{"formula": "monoclinic GeSi₅", "sg": "C2/m", "case": "+2% [010] uniaxial strain, lateral dimensions fixed", "xc": "GLLB-SC", "computed Eg^dir [eV]": 1.100}
{"formula": "cubic Ti₃CoSi₈", "sg": "Pm3̄m", "xc": "GGA-PBE", "DOS within ~0.4 eV of EF [states/eV per atom]": 0.657}
{"formula": "calcite-type FeBO3", "sg": "R-3c", "xc": "GGA-PBE", "remark": "not the ground state", "DOS within ~0.2 eV of EF [states/eV per atom]": 0.217, "spin polarization near the Fermi level [%]": -8.07, "highest spin magnetic moment among all atomic sites [μB]": 4.263, "measured": "ordered moment = 4.7 μB (for Fe, 77 K)"}
{"formula": "orthorhombic ordered W₀.₇₅Mo₀.₂₅O₃", "sg": "Pmm2", "case": "uniaxial [001] strain of -3%", "xc": "GGA-PBEsol", "remark": "doubtful", "effective mass of electrons [mₑ]": 0.22}
{"formula": "rhombohedral GaAlO₃", "sg": "R3̄", "case": "+1.5% biaxial (0001) strain at constant perpendicular cell length", "xc": "GGA-PBE", "⟨σ∥⟩ (tension positive) [GPa]": 7.702}
{"formula": "orthorhombic Hf₂TiNbN₄", "sg": "Cmmm", "xc": "SevenNet-0 (machine-learned potential)", "incompressibility [GPa]": 289}
{"formula": "rhombohedral BiSb₃SeTe₅", "sg": "R3m", "xc": "r²SCAN+D4", "remark": "doubtful: it includes the strain energy of another functional's geometry", "E_form [eV/atom]": -0.2}
{"formula": "GeSi11C2", "sg": "R3m", "xc": "PET-OMat-S (machine-learned potential)", "E_form [eV/atom]": 0.2}
{"formula": "2H-gallium monophosphide", "xc": "GGA-PBEsol", "incompressibility [GPa]": 85, "measured": "GaP (F-43m): bulk modulus = 88.7 GPa"}
{"formula": "hexagonal ordered YIn₀.₅Ga₀.₅O₃", "sg": "P6̄m2", "case": "biaxial ε∥ = -1%, (101̄0) plane", "xc": "GGA-PBEsol", "effective mass of electrons [mₑ]": 0.38}
{"formula": "La4CuAlO8", "sg": "C2/m", "case": "+2.4% biaxial strain in the (010) plane", "xc": "GGA-PBEsol", "a-axis length [Å]": 12.79, "lattice parameter b [Å]": 5.240, "c lattice constant [Å]": 5.736, "density ρ [g cm⁻³]": 6.688, "mean distance to the closest neighbouring atom [Å]": 2.108, "minimum distance from Al to its nearest neighbors [Å]": 1.836}
{"formula": "trigonal ordered Sn₀.₂₅Si₀.₇₅O₂", "sg": "P3m1", "xc": "r²SCAN", "computed Eg^dir [eV]": 3.904}
{"formula": "monoclinic ZrSi₃O₈", "sg": "C2/m", "xc": "r²SCAN", "volume per atom [Å3/atom]": 9}
{"formula": "monoclinic ordered Ge₀.₆₂₅Si₀.₃₇₅", "sg": "Cm", "xc": "GGA-PBEsol", "minimum distance from Si to its nearest neighbors [Å]": 2.357, "first-shell Si bond distance (max.) [Å]": 2.418}
{"formula": "trigonal MgSi₂", "sg": "P3̄m1", "xc": "GGA-PBEsol", "DOS within ~0.2 eV of EF [states/eV per atom]": 0.198, "Fermi-surface average of vF [10⁵ m/s]": 8.754}
{"formula": "orthorhombic CoNiB₂", "sg": "Pmn2₁", "xc": "GGA-PBE", "first-shell Co bond distance (max.) [Å]": 2.143}
{"formula": "monoclinic ordered In₀.₄Ga₀.₂Al₀.₄Sb", "sg": "Cm", "case": "-4.5% biaxial (001) strain at constant perpendicular cell length", "xc": "optB88-vdW", "effective mass of electrons [mₑ]": 0.15}
{"formula": "cubic ordered SnSe₀.₇₅S₀.₂₅", "sg": "Pm3̄m", "case": "lattice parameters set to Pb₄Se₃S values", "xc": "CHGNet 0.3.0 (machine-learned potential)", "wavenumber of the lowest-lying optical phonon at the Brillouin zone centre (negative if imaginary) [1/cm]": -103.8}
{"formula": "rhombohedral Sn₂Pb₃CGe₄", "sg": "R3m", "xc": "GGA-PBE", "DOS within ~0.2 eV of EF [states/eV per atom]": 0.182}
{"formula": "orthorhombic ordered Sn₀.₅Ge₀.₅O₂", "sg": "Pnc2", "xc": "GGA-PBEsol", "static dielectric constant κ": 16}
{"formula": "Al4Te2SeS", "sg": "P3m1", "xc": "PBE+D3(BJ)", "remark": "without LO-TO splitting", "ω_max(Γ) [1/cm]": 456}
{"formula": "tetragonal TiSn₃O₈", "sg": "I4̄2m", "xc": "PW91", "effective mass of electrons [mₑ]": 0.34}
{"formula": "rock-salt titanium(III) nitride", "case": "biaxial ε∥ = -2%, (110) plane", "xc": "r²SCAN", "DOS within ~0.2 eV of EF [states/eV per atom]": 0.381, "Fermi-surface average of vF [10⁵ m/s]": 7.630}
{"formula": "hexagonal MnGa₂GeO₆", "sg": "P6̄m2", "xc": "GGA-PBE", "remark": "doubtful: it includes the strain energy of another functional's geometry", "E_form [eV/atom]": -1.5}